Calculated properties

According to PBE+D3, CsPbBr2I (P4/mmm) (-0.8% biaxial strain in the (100) plane) has a volume per atom of 44.6 Å³/atom.
At the PBEsol level, a freestanding sheet of CdWMoO6 shows a work function of 4.54 eV.
At the LAK level, ordered GeSe0.8Te0.2 (C2/m) (remark: doubtful) shows a conduction-band effective mass of 0.16 m₀.
According to PBE, SrInP (P-6m2) has a N(E) within ~0.2 eV of EF of 0.414 states/eV per atom and a mean Fermi velocity ⟨vF⟩ of 5.385 10⁵ m/s.
At the PW91 level, Ag5InSnSb (Pmm2) (-3% biaxial strain in the (001) plane) shows a volume per atom of 21.1 Å³/atom.
According to PET-OMat-S (machine-learned potential), ordered Sc0.5Ga0.5N (P4/mmm) (on the lattice of ScInN2) (remark: without LO-TO splitting) has a highest phonon wavenumber at q = 0 (without LO–TO splitting) of 433 1/cm.
According to PBE, Bi2O2Te (bismuth oxytelluride) (I4/mmm) has a volume per atom of 21.2 Å³/atom.
According to MACE-MPA-0 (machine-learned potential), ordered Sc0.25Ga0.25Al0.5N (Cm) has an E_f of -1.22 eV per atom.
At the PBEsol level, Cu2In2Bi (P3m1) shows a volume per atom of 21.0 Å³/atom.
In the lab, Si3N4 (Fd-3m) shows a band gap of 4.85 eV (powder, soft X-ray emission and absorption). According to PBE, beta-silicon nitride (P63/m) has a calculated lowest direct bandgap of 4.518 eV.
At the HSE06@PBE level, Cd2HgZnS4 (P3m1) (-1% uniaxial strain along [11-20]) shows a calculated lowest direct bandgap of 1.602 eV.
At the PBEsol level, Ni3Zn3GaSb (Amm2) shows an E_f of -0.07 eV per atom.